Simulation summary

## MnO6Se2 in P21/c, uniaxial strain ε = +3% along [001]
WC results
net magnetic moment μ: 0.33 Bohr magnetons per atom

## BaCd4Si4Sr in Cm, under biaxial strain of +2% in the (001) plane
GGA-PBEsol results
ΔE vs. the undeformed cell: 6.488 meV atom⁻¹
avg. in-plane stress (+ = tension): 2.261 GPa

## Ba2CdO3 in C2/c
GGA-PBEsol results
formation energy from the elements: -2.14 eV atom⁻¹

## Cd2SSe in P3m1, under biaxial strain of +2.25% in the (0001) plane
Stillinger-Weber (force field) results
atomic volume: 27.1 Å^3/atom

## SnSe (tin monoselenide) in Cmcm, uniaxial strain ε = -0.5% along [100]
optB88-vdW results
directionally averaged hole effective mass (harmonic mean): 0.123 mₑ
experimental value: unstrained SnSe (orthorhombic, Pnma): hole mass 0.15 m_e (density-of-states)

## InN4Sc2Y in I-4m2
GGA-PBEsol results
me*: 0.28 mₑ

## LaZn2 in Imma, under biaxial strain of +1.6% in the (001) plane
GGA-PBEsol results
density of states within about 0.2 eV of the Fermi energy: 0.758 states/eV per atom
ΔE vs. the undeformed cell: 2.581 meV atom⁻¹
avg. in-plane stress (+ = tension): 1.328 GPa

## C3PbSi2 in Imm2, uniaxial strain ε = +0.8% along [010]
GGA-PBE results
me*: 0.30 mₑ

## rocksalt niobium monocarbide in Fm-3m
LDA results
mass density: 8.040 g cm⁻³
mean nearest-neighbour distance: 2.213 angstrom
lattice constant a: 4.426 angstrom
avg. NN distance at the Nb site (6 neighbors): 2.213 angstrom
experimental value: density 7.82 g/cm³ (cubic, 298 K), a = 4.469 Å (B1 (NaCl), MC_x)

## ScAlO3 in I4/mcm
MACE-MPA-0 (machine-learned potential) results
atomic volume: 9.6 Å^3/atom
experimental value: ScAlO3 (Pnma): volume 9.30 Å³/atom (293 K, diffraction)

## Ge2HfO8Sn in Cmm2, under biaxial strain of +2.4% in the (010) plane, other dimensions fixed
GGA-PBEsol results
me*: 0.24 mₑ

## TiO2 (titanium dioxide) in C2/m, using the ZrO2 cell parameters
r²SCAN results
remark: doubtful: a control may not isolate what it is meant to, or may not be quite as described
me*: 8.65 mₑ
experimental value: unstrained TiO2 (anatase, I41/amd): electron mass 1 m_e (single crystal)

## BaPbTi2O6 in P4/mmm
r²SCAN results
atomic volume: 12.5 Å^3/atom

## monoclinic GaInO3 in C2/m, under biaxial strain of +1.5% in the (010) plane
GGA-PBEsol results
remark: doubtful
directionally averaged hole effective mass (harmonic mean): 5.491 mₑ

## Si7C in P-43m
r²SCAN results
density of states within about 0.2 eV of the Fermi energy: 0.029 states/eV per atom

## C4MoTi2Zr in C2/m, under biaxial strain of -1% in the (001) plane
PET-MAD-S 1.6 (machine-learned potential) results
ΔE vs. the undeformed cell: 3.702 meV atom⁻¹
avg. in-plane stress (+ = tension): -5.535 GPa

## wurtzite indium phosphide in P63mc
GGA-PBE results
wavenumber of the lowest-lying optical phonon at the Brillouin zone centre (negative if imaginary): 53.67 cm^-1

## CCl4Pb4 in I4/mmm
PET-OMAD-S (machine-learned potential) results
remark: without LO-TO splitting
top zone-centre optical mode: 340 cm^-1

## ZrGe2S2O4 in P1
r²SCAN results
formation energy from the elements: -1.78 eV atom⁻¹

## CaCl6PbSn in P312
GGA-PBEsol results
wavenumber of the lowest-lying optical phonon at the Brillouin zone centre (negative if imaginary): 12.62 cm^-1

## Co6NbTa in P4/mmm, under biaxial strain of -1.6% in the (001) plane
GGA-PBEsol results
lattice strain Δd/d0 of the (001) planes: 1.518 %

## perovskite-type BGdRh3, -3.6% uniaxial deformation along [001], cell otherwise fixed
r²SCAN results
density of states within about 0.2 eV of the Fermi energy: 0.505 states/eV per atom
spin polarisation of the electronic states near the Fermi level: 9.84 %
maximum site-projected spin moment: 6.826 μ_B

## C2SiZr in P63mc, uniaxial strain ε = -2.25% along [0001]
GGA-PBEsol results
directionally averaged hole effective mass (harmonic mean): 0.819 mₑ

## cubic BTO
PET-OMat-S (machine-learned potential) results
relative total energy (P4mm phase taken as zero): 11.71 meV atom⁻¹

## RbSrBr2I in P4/mmm
PET-OMAD-S (machine-learned potential) results
elastic stiffness constant C44: 2.75 GPa

## LuScF6 in P-3m1
GGA-PBEsol results
remark: doubtful
directionally averaged hole effective mass (harmonic mean): 2.655 mₑ

## Mg4SrY in P63mc
PET-OMat-S (machine-learned potential) results
elastic stiffness constant C44: 15.74 GPa
Voigt-Reuss-Hill Poisson ratio ν_VRH: 0.284
vL (polycrystal): 4.538 km/s
S-wave velocity of the polycrystalline material: 2.491 km/s
θD from elastic constants: 271.6 K

## YScSi2O7 in C2, +1.8% shear strain between [010] and [100]
LDA results
ΔE vs. the undeformed cell: 0.723 meV atom⁻¹
shearing stress: 1.096 GPa

## B3BiCo4O10 in Cm
r²SCAN results
net magnetic moment μ: 0.00 Bohr magnetons per atom

## CMoTi in R3m
SCAN results
atomic volume: 12.6 Å^3/atom

## ScZn2Te3Cl in P-6m2
HSE06 results
calculated Eg: 0.57 eV

## Cs2TiCl6 (cesium hexachlorotitanate) in Fm-3m, pressure: 6 GPa
WC results
me*: 1.56 mₑ